First-principles data

orthorhombic AgIn₂NiSb₂ [No. 22] by MACE-MPA-0 (machine-learned potential) -> volume 21.9 Å³/atom
monoclinic HfZrSe₂Te₂ [No. 8], -1.5% equibiaxial strain in (100) by r2SCAN+D3(BJ)-ATM -> volume 27.8 Å³/atom
chalcostibite CuSbS₂, uniaxial [100] strain of +3.6% by r2SCAN+D3(BJ) -> volume 20.8 Å³/atom; vs experiment: unstrained CuSbS2 (Pnma): volume = 20.70 Å³/atom (diffraction)
tetragonal Rh₂PdGa [No. 139] by r2SCAN -> volume 14.1 Å³/atom
Sr5CaAg4Zn2 [C2/m] by r2SCAN -> volume 28.7 Å³/atom
monoclinic PbZn₃Se₂Te₂ [No. 8] by LDA -> volume 23.5 Å³/atom
SnTaNbO6 [Cm], -0.5% biaxial strain in the (001) plane by Hartree-Fock (remark: doubtful: the cell isn't fully relaxed) -> volume 16.6 Å³/atom
hexagonal close-packed Ti, uniaxial [0001] strain of -1% by spline MEAM (force field) -> volume 17.3 Å³/atom; vs experiment: unstrained Ti (P63/mmc): volume = 17.64 Å³/atom (diffraction)
monoclinic TlAlSSe [No. 6] by PET-MAD-S 1.6+D3(BJ) (machine-learned potential) -> volume 26.3 Å³/atom
Ag2CuAl [Pmmm] by AM05 -> volume 14.9 Å³/atom
orthorhombic La₂PdIrMg₄ [No. 38] by r2SCAN -> volume 23.3 Å³/atom
Zr8Co2NiPd [P422] by EAM (force field) -> volume 18.9 Å³/atom
trigonal TlGa₄AlSb₆ [No. 156] by vdW-DF2 -> volume 34.6 Å³/atom
tetragonal ZrTi₂CuN [No. 123] by PBEsol -> volume 14.3 Å³/atom
tetragonal RuB [No. 109] by BEEF-vdW -> volume 10.3 Å³/atom
orthorhombic MoPt₂ [No. 71], +0.8% equibiaxial strain in (100) by PBEsol -> volume 15.0 Å³/atom; vs experiment: unstrained MoPt2 (Immm): volume = 14.77 Å³/atom (diffraction)
tetragonal YV₂Ge₂ [No. 139] by LDA -> volume 16.5 Å³/atom
Sr2GeO4 [I4/mmm], +2% biaxial strain in the (001) plane by PBEsol+D3(BJ)-ATM -> volume 13.0 Å³/atom
CuTlGeS4 [I-4] by LDA -> volume 21.5 Å³/atom
ScSnSbTe4 [R3m], +2% uniaxial strain along [0001] by r2SCAN+rVV10 -> volume 31.8 Å³/atom
CaZnGa2Al [I-4m2] by HISS -> volume 19.3 Å³/atom
orthorhombic Si₃Se₄ [No. 55] by PBEsol -> volume 20.2 Å³/atom
Li2TlBiO4 [I-42m] by HSE06 -> volume 13.3 Å³/atom
monoclinic BaCaAg₂AsP [No. 12] by MACE-MPA-0 (machine-learned potential) -> volume 24.4 Å³/atom